First-principles data

PET-OMat-S (machine-learned potential) run on BiCu3Se4 (P-43m) finished: compression modulus = 58 GPa
DFT-PBEsol run on beta-tellurium trioxide, -1.5% (11-20) biaxial strain finished: volume = 11.4 Å³ per atom [experimental value: unstrained TeO3 (R-3c): volume 11.35 Å³/atom (diffraction)]